Computed values

Within PET-OMAD-S (machine-learned potential), In2S3 (space group Cc) (remark: without LO-TO splitting) is found to have a highest zone-center phonon frequency of 334 cm-1. Experimentally, In2S3 (beta, I41/amd) has a highest zone-centre phonon of 368 cm⁻¹ (300 K, Raman).

zinc-blende boron monophosphide was studied in DFT-PBEsol (remark: without LO-TO splitting), where its highest zone-center phonon frequency equals 810 cm-1. Measurements on it find a highest zone-centre phonon of 794 cm⁻¹ (zinc blende, 300 K, Raman scattering).

Within DFT-PBEsol, B1 rubidium hydride (remark: without LO-TO splitting) is found to have a highest zone-center phonon frequency of 432 cm-1.

Within DFT (LDA), ordered Mg0.5Zn0.5O (space group #156) (remark: without LO-TO splitting) is found to have a highest zone-center phonon frequency of 557 cm-1.